Computed values

Q: What does PET-MAD-S 1.6 (machine-learned potential) give for orthorhombic ScZr3Si4 [Imm2, #44]?
A: The atomic volume is 18 A^3/atom.

Task: estimate the PET-OMAD-S (machine-learned potential) result for CsI3 [Pnma].
Answer: atomic volume 46 A^3/atom
When CsI3 (Pnma) is measured, the volume is 47.45 Å³/atom (diffraction).

Q: What does DFT (PBE) give for tetrataenite (NiFe)?
A: The atomic volume is 11 A^3/atom.
In experiments on NiFe (P4/mmm), the volume is 11.49 Å³/atom (diffraction).

Q: What does PW91 give for Sr6AlInN6 [P-6]?
A: The atomic volume is 20 A^3/atom.

Q: What does DFT (PBE) give for Nb2CN [C2/m]?
A: The atomic volume is 11 A^3/atom.

Q: What does r2SCAN meta-GGA give for monoclinic RuPtGeSi [P2_1, #4]?
A: The atomic volume is 14 A^3/atom.

Task: estimate the PW91 result for L12 PtAu3 [Pm-3m, #221].
Answer: atomic volume 18 A^3/atom

Task: estimate the PBE+D3(BJ) result for rhombohedral CdCl2 [R-3m, #166].
Answer: atomic volume 25 A^3/atom
Experiment gives it a volume of 24.94 Å³/atom (diffraction).

Task: estimate the DFT (PBE) result for CrB-type NiB.
Answer: atomic volume 8 A^3/atom
Experimentally, it has a volume of 8.02 Å³/atom (diffraction).

Task: estimate the PET-OMAD-S (machine-learned potential) result for monoclinic Cu2SeS3 [Pm, #6].
Answer: atomic volume 17 A^3/atom

Task: estimate the DFT (PBEsol) result for rhombohedral SiGe7 [R3, #146].
Answer: atomic volume 21 A^3/atom

Task: estimate the DFT (PBEsol) result for RbTl3Ga4Se4Te4 [C222].
Answer: atomic volume 28 A^3/atom

Q: What does DFT (PBEsol) give for monoclinic GeSiO4 [C2, #5]?
A: The atomic volume is 16 A^3/atom.

Task: estimate the MACE-MPA-0 (machine-learned potential) result for Pb2LaNbS3O3 [Pmm2].
Answer: atomic volume 25 A^3/atom

Q: What does PBE+D4 give for hawleyite (CdS)?
A: The atomic volume is 26 A^3/atom.
In experiments on CdS (F-43m), the volume is 24.81 Å³/atom (diffraction).

Task: estimate the PET-OMat-S (machine-learned potential) result for rock-salt HfN [Fm-3m, #225].
Answer: atomic volume 12 A^3/atom
Measurements on it find a volume of 11.53 Å³/atom (diffraction).

Task: estimate the PBE+D3 result for B3 BeS.
Answer: atomic volume 14 A^3/atom

Q: What does PET-OMat-S (machine-learned potential) give for trigonal In4Ga2NSb5 [P3m1, #156]?
A: The atomic volume is 31 A^3/atom.

Task: estimate the PET-OMAD-S (machine-learned potential) result for tetragonal ZrSiSe [P4/nmm, #129].
Answer: atomic volume 18 A^3/atom
As measured, it has a volume of 18.30 Å³/atom (diffraction).

Task: estimate the PET-OMat-S (machine-learned potential) result for InGaAlAs3 [P3m1].
Answer: atomic volume 26 A^3/atom

Task: estimate the r2SCAN meta-GGA result for Mo2Pt4NiSi5 [Pm].
Answer: atomic volume 15 A^3/atom

Task: estimate the DFT-LDA result for rhombohedral InAlPAs [R3m, #160].
Answer: atomic volume 24 A^3/atom

Q: What does GFN1-xTB (tight binding) give for monoclinic Si5C7 [Cm, #8]?
A: The atomic volume is 11 A^3/atom.

Q: What does MACE-MPA-0 (machine-learned potential) give for rhombohedral MgScAlO4 [R3m, #160]?
A: The atomic volume is 11 A^3/atom.

Task: estimate the PET-OMAD-S (machine-learned potential) result for orthorhombic Cu2ClBr [Pmc2_1, #26].
Answer: atomic volume 20 A^3/atom

Task: estimate the MACE-MPA-0 (machine-learned potential) result for ZrTiFe2H2 [Amm2].
Answer: atomic volume 10 A^3/atom

Q: What does SevenNet-0 (machine-learned potential) give for Ti2N2O [Cmc21]?
A: The atomic volume is 16 A^3/atom.

Q: What does PBE+D3(BJ) give for monoclinic Bi2InSb3Te9 [Cm, #8]?
A: The atomic volume is 32 A^3/atom.

Task: estimate the MACE-MPA-0+D3(BJ) (machine-learned potential) result for orthorhombic HgCdSeTe [Pmm2, #25].
Answer: atomic volume 32 A^3/atom

Task: estimate the PW91 result for monoclinic PbZnS2 [Cm, #8].
Answer: atomic volume 26 A^3/atom

Q: What does DFT (PBEsol) give for monoclinic Mg3ZnCd2Te6 [Cm, #8]?
A: The atomic volume is 33 A^3/atom.

Task: estimate the DFT (PBEsol) result for cubic Cr3CuN [Pm-3m, #221].
Answer: atomic volume 10 A^3/atom